{"formula": "BiSb3Se2Te4", "sg": "Pm", "xc": "rSCAN", "theoretical band gap [eV]": 0.33}
{"formula": "delta-GaSe", "case": "two-dimensional structure, 2 layers", "xc": "HSE", "theoretical band gap [eV]": 2.34, "experimental value": "GaSe (P63mc): band gap = 2.3 eV (film, 3 layers, 77 K, scanning tunnelling spectroscopy)"}
{"formula": "SnSiO4", "sg": "P-421m", "case": "(100) surface, 6.7 Å film", "xc": "DFT-LDA", "theoretical band gap [eV]": 1.75}
{"formula": "(100)-oriented Al₂NiPt surface", "sg": "I4/mmm, tetragonal", "case": "6.2 Å film", "xc": "r²SCAN", "theoretical band gap [eV]": 0.00}
{"formula": "ZnMnCl₄", "sg": "C2/m, monoclinic", "case": "two-dimensional structure, 1 layer", "xc": "B3LYP", "theoretical band gap [eV]": 4.55}
{"formula": "orthorhombic MgGeN2", "sg": "Pna21", "case": "(100) surface, 8.2 Å film", "xc": "GGA-PBEsol", "theoretical band gap [eV]": 1.38, "experimental value": "MgGeN2 (Pna21): band gap = 4.28 eV (film, optical transmittance)"}
{"formula": "GaS", "sg": "R3̄m, rhombohedral", "case": "two-dimensional structure, 1 layer", "xc": "PBEsol+D3(BJ)", "theoretical band gap [eV]": 2.67, "experimental value": "GaS (3-layer polytype, R-3m): band gap = 2.55 eV (film, room-temperature photoluminescence)"}
{"formula": "ZrHfSe₄", "sg": "P2₁/m, monoclinic", "xc": "GLLB-SC", "theoretical band gap [eV]": 0.73}